We ran r²SCAN on cubic LiAg3 [Pm-3m, no. 221] (remark: without LO-TO splitting) and found that its highest Γ-point phonon frequency is 294 1/cm.

We ran SevenNet-l3i5 (machine-learned potential) on tetragonal Ga2S2Te [I41md, no. 109] (+1.2% biaxial strain in the (001) plane) and found that its volume per atom is 27.6 Å³ per atom.

We ran PBE on monoclinic FeV2NbO8 [C2/m, no. 12] (remark: not the ground state) and found that its maximum local spin moment is 3.341 μ_B.

We ran PET-OMat-S (machine-learned potential) on Cr4CN3 [Pm-3m] (at 7.5 GPa) and found that its incompressibility is 250 GPa.

We ran PBE+D3(BJ) on orthorhombic NbWMo2Se8 [Imm2, no. 44] (+0.75% biaxial strain in the (010) plane) (remark: doubtful) and found that its electronic DOS in a window of about ±0.4 eV centered on the Fermi energy is 0.258 states/eV per atom.

When Ni4Cd3Ge3 [P2/m] is calculated with PBEsol (remark: without LO-TO splitting), the highest Γ-point phonon frequency is 330 1/cm.

When tetragonal LaOBiS2 [P4/nmm, no. 129] is calculated with LDA (VWN) (remark: doubtful), the harmonic mean of the directional hole effective masses is 1.512 m0.

We ran r²SCAN on tetragonal SnWO5 [I4mm, no. 107] (remark: doubtful) and found that its electron effective mass m* is 1.45 m0.

When tetragonal HfSn3Se8 [I-42m, no. 121] (-1.5% biaxial strain in the (001) plane) is calculated with PBEsol, the electronic DOS in a window of about ±0.4 eV centered on the Fermi energy is 0.251 states/eV per atom, the E_strain is 4.226 meV/atom and the mean in-plane normal stress in the tension-positive convention is -1.805 GPa.

We ran LDA+SOC on tetragonal Ge3C [P-4m2, no. 115] (remark: doubtful) and found that its electronic DOS in a window of about ±0.2 eV centered on the Fermi energy is 0.073 states/eV per atom.

We ran PBEsol on C15 TaV2 [Fd-3m, no. 227] (+2% uniaxial strain along [001]) and found that its electronic DOS in a window of about ±0.2 eV centered on the Fermi energy is 1.450 states/eV per atom, its E_strain is 2.257 meV/atom and its longitudinal stress in uniaxial tension (+) or compression (−) is 2.792 GPa.

We ran PBEsol on monoclinic YSc2Al3N6 [C2/m, no. 12] (+1% biaxial strain in the (001) plane) and found that its harmonic mean of the directional hole effective masses is 0.465 m0, its E_strain is 2.936 meV/atom and its mean in-plane normal stress in the tension-positive convention is 4.596 GPa.

We ran PBEsol on Pb2CoZnS4 [P4/mmm] (at 3 GPa) and found that its magnetization M is 0.20 μB per atom.

When monoclinic ordered Ge0.375Si0.625 [Cm, no. 8] (+1.5% biaxial strain in the (100) plane) is calculated with r²SCAN, the volume per atom is 22.4 Å³ per atom.

We ran rVV10 on hexagonal NbWMo2Te8 [P-6m2, no. 187] and found that its E_form is -0.17 eV atom⁻¹.

When trigonal Au3CdPb [P3m1, no. 156] is calculated with PET-OMAD-S (machine-learned potential) (remark: without LO-TO splitting), the highest Γ-point phonon frequency is 133 1/cm.

When orthorhombic GeTeO4 [Cmmm, no. 65] is calculated with PBE, the E_form is -1.09 eV atom⁻¹.

We ran HSE06 on 413 MAX phase Ti4AlN3 and found that its computed electronic band gap is 0.00 eV. Measurements on it find a band gap of 0 eV (a metal, no gap).

We ran PET-OMAD-S (machine-learned potential) on orthorhombic Sr3ZrSn2O9 [Cmmm, no. 65] (+2% biaxial strain in the (010) plane) and found that its volume per atom is 13.9 Å³ per atom.

When rhombohedral Li2Nb2O3Te3 [R3, no. 146] is calculated with PBE (remark: doubtful: it includes the strain energy of another functional's geometry), the E_form is -1.20 eV atom⁻¹.

When bcc Ba is calculated with LDA, the electronic DOS in a window of about ±0.4 eV centered on the Fermi energy is 1.142 states/eV per atom, the G_Hill is 11.48 GPa, the modulus of elasticity (Hill average) is 26.20 GPa, the elastic stiffness constant C11 is 22.13 GPa, the elastic stiffness constant C12 is 7.20 GPa and the elastic stiffness constant C44 is 15.32 GPa. In experiments on it, the shear modulus is 4.86 GPa, the Young's modulus is 12.7 GPa (bcc), the C11 is 12.6 GPa (single crystal), the C12 is 8 GPa (single crystal) and the C44 is 9.5 GPa (300 K, inelastic neutron scattering).

When tetragonal ordered PbS0.5Se0.5 [P4/mmm, no. 123] (+2% uniaxial strain along [001]) is calculated with TPSS, the E_strain is 4.189 meV/atom and the longitudinal stress in uniaxial tension (+) or compression (−) is 2.287 GPa.

When monoclinic CO2 [C2/c, no. 15] is calculated with PBEsol, the harmonic mean of the directional hole effective masses is 1.869 m0.

We ran PBE on A7 Sb and found that its volume per atom is 31.8 Å³ per atom. Experimentally, it has a volume of 30.20 Å³/atom (diffraction).

We ran PBE on SnPb3 [Fm-3m] and found that its volume per atom is 31.2 Å³ per atom.

We ran SCAN on trigonal Mo3Si5C8 [P3m1, no. 156] (+2% biaxial strain in the (10-10) plane) and found that its electronic DOS in a window of about ±0.4 eV centered on the Fermi energy is 0.375 states/eV per atom.

We ran PBE on cubic SrEu3O4 [Pm-3m, no. 221] (on the lattice of BaEu3O4) and found that its elastic stiffness constant C44 is 54.74 GPa, its maximum local spin moment is 6.646 μ_B, its Voigt-Reuss-Hill Poisson ratio ν_VRH is 0.195, its aggregate compressional wave velocity VP is 4.372 km/s, its isotropic aggregate VS is 2.691 km/s and its ΘD (elastic) is 339.2 K.

When trigonal ordered In0.5Ga0.5Se [P-3m1, no. 164] (+2.4% biaxial strain in the (0001) plane, other dimensions held) is calculated with PBE+D3(BJ), the average nearest-neighbor distance is 2.596 angstrom, the minimum distance from Ga to its nearest neighbors is 2.549 angstrom and the largest Ga–ligand distance in the first coordination shell is 2.635 angstrom.

We ran Stillinger-Weber (force field) on Hg3Zn3S5Te [P3m1] and found that its min. optical phonon freq. at Γ (imag. as negative) is 29.70 1/cm.

When Ti2Ru3RhAl2 [P4/mmm] is calculated with PET-OMAD-S (machine-learned potential) (remark: without LO-TO splitting), the highest Γ-point phonon frequency is 388 1/cm.

We ran PBE+D3(BJ) on monoclinic SnPtTe4 [P2/m, no. 10] (+2% uniaxial strain along [010]) and found that its electronic DOS in a window of about ±0.2 eV centered on the Fermi energy is 0.367 states/eV per atom, its E_strain is 2.618 meV/atom and its longitudinal stress in uniaxial tension (+) or compression (−) is 1.528 GPa.

When a sheet of BiSb3Te6 (+1% biaxial strain in its plane) is calculated with PBEsol, the average nearest-neighbor distance is 3.010 angstrom, the thickness excluding van der Waals radii is 7.324 angstrom, the minimum distance from Sb to its nearest neighbors is 2.942 angstrom and the largest Sb–ligand distance in the first coordination shell is 3.191 angstrom.